- Ag2ScInS4 [I-4], +2.4% shear strain between [001] and [100]: DFT-HSE06 theoretical lowest direct band-gap energy E_dir 2.682 eV
- Ta3Ru4Cu intermetallic [Pmmm], +4.5% uniaxial strain along [001], other dimensions held: HISS+SOC D(E) averaged from about 0.2 eV below to about 0.2 eV above EF 0.075 states/eV per atom, energy relative to the unstrained structure 36.75 meV per atom, uniaxial normal stress (compression negative) 16.84 GPa
- PbB2HfS6 [R-3]: DFT-HSE06 formation energy -0.8 eV per atom
- Rh2CuSi2 (rhodium copper silicide) [P4/mbm]: DFT-PBEsol (remark: doubtful) intrinsic resistivity at 300 K 25 micro-ohm cm
- Fe7Ga intermetallic [I4/mmm]: r2SCAN+rVV10 D(E) averaged from about 0.2 eV below to about 0.2 eV above EF 0.496 states/eV per atom, spin polarization near EF -37.43 %, highest spin magnetic moment among all atomic sites 2.698 μB
- ZrTi3Se8 [R-3m]: OFR2 D(E) averaged from about 0.4 eV below to about 0.4 eV above EF 0.248 states/eV per atom
- HfVW2 intermetallic [F-43m], on the lattice of NbVW2: DFT-PBEsol theoretical energy gap 0.0 eV
- IrAsTe [Pmn21]: DFT-HSE06 volume per atom 20 Å3/atom
- Ga2In2PSb3 [Cm], at 1.5 GPa: DFT-r2SCAN volume per atom 29 Å3/atom
- PtNiCu2 intermetallic [Pmm2]: AM05 D(E) averaged from about 0.4 eV below to about 0.4 eV above EF 1.137 states/eV per atom, spin polarization near EF -16.18 %, highest spin magnetic moment among all atomic sites 0.242 μB
- α-PbO2-type GeO2: DFT-r2SCAN static dielectric constant κ 13; vs experiment: GeO2 (P42/mnm): static permittivity 14.5 (single crystal, in the basal plane, infrared reflectance)
- PtO2 (platinum oxide) [R-3m]: LDA+U volume per atom 11 Å3/atom
- LiNbSe3 (lithium niobium selenide) [R3c]: DFT-r2SCAN (remark: doubtful) static dielectric constant κ 33
- Ag2Sr2S2Se [C2/m]: DFT-PBEsol (remark: doubtful) directionally averaged hole effective mass (harmonic mean) 0.761 mₑ
- KZnAuSe2 (potassium zinc gold selenide) [Cmme]: optB88-vdW formation energy -0.7 eV per atom
- AuNCO [Cmcm]: PBE0 theoretical lowest direct band-gap energy E_dir 2.752 eV
- PbSnGe2Te6 [P312]: rVV10 formation energy -0.1 eV per atom
- NbIrTiAl intermetallic [F-43m]: DFT-r2SCAN (remark: not the ground state) net magnetization 0.7 μB per atom
- NbRuFe4 intermetallic [F-43m]: AM05 (remark: doubtful: it includes the strain energy of another functional's geometry) formation energy 0.0 eV per atom
- Pd2AuInSn [P3m1]: DFT-r2SCAN volume per atom 19 Å3/atom
- BaPtAuIn [R3m]: SevenNet-l3i5 (machine-learned potential) elastic stiffness coefficient c44 12.80 GPa, ν_VRH 0.356, longitudinal sound speed in the polycrystalline material 2.802 km s⁻¹, polycrystalline transverse sound velocity 1.326 km s⁻¹, Debye temperature from elastic constants 146.9 K
- MgYNi2Ga2 [P-3m1]: PET-OMat-S (machine-learned potential) elastic stiffness coefficient c44 36.59 GPa, ν_VRH 0.312, longitudinal sound speed in the polycrystalline material 4.850 km s⁻¹, polycrystalline transverse sound velocity 2.534 km s⁻¹, Debye temperature from elastic constants 329.3 K
- ordered Mg0.25Cd0.75F2 [Immm]: DFT-r2SCAN volume per atom 14 Å3/atom
- RbSrMg4 [F-43m]: DFT-PBEsol volume per atom 33 Å3/atom
- Pb6SSeTe4 [P3m1]: r2SCAN+rVV10 lowest zone-center optical phonon frequency (negative if imaginary) 22.31 cm-1
- Cu2GeS3 [Imm2]: DFT-PBEsol formation energy -0.4 eV per atom; vs experiment: Cu2GeS3 (Cc): formation enthalpy -213.7 kJ/mol (298 K, EMF with Cu4RbCl3I2 solid electrolyte)
- MgSnTe2 [R-3m], at 1.5 GPa: DFT-r2SCAN a-axis length 4.318 Å, c 42.51 Å, density 5.779 g/cm3, nearest-neighbor distance averaged over all atoms 3.031 Å, shortest Te nearest-neighbour distance 2.972 Å, maximum first-shell bond length around tellurium 3.151 Å
- ordered LiCl0.5I0.5 [I-42d]: DFT-r2SCAN lowest zone-center optical phonon frequency (negative if imaginary) 59.74 cm-1, average electronic part of the relative permittivity 2.809, long-wavelength refractive index n∞ averaged over polarisation directions 1.676, linear birefringence (e-ray index minus o-ray index) 0.007
- stannite ZnCu2GeSe4 [I-42m], -2% biaxial strain in the (001) plane: MACE-MPA-0 (machine-learned potential) (remark: without LO-TO splitting) highest Γ-point phonon frequency 248 cm-1
- PdPtS2 [I4122]: DFT-PBEsol polycrystalline shear modulus in the Voigt-Reuss-Hill approximation 26.44 GPa, modulus of elasticity (Hill average) 74.30 GPa, highest phonon frequency at q = 0 for the cell used in the calculation 448.1 cm-1, E_mix (ref. PtS and PdS, both P42/mmc) -0.811 meV per atom, ν_VRH 0.405
- ordered In0.5Ga0.5Te [R3m]: rVV10 volume per atom 34 Å3/atom
- TaRh2Ni intermetallic [P4/mmm]: DFT (LDA) volume per atom 13 Å3/atom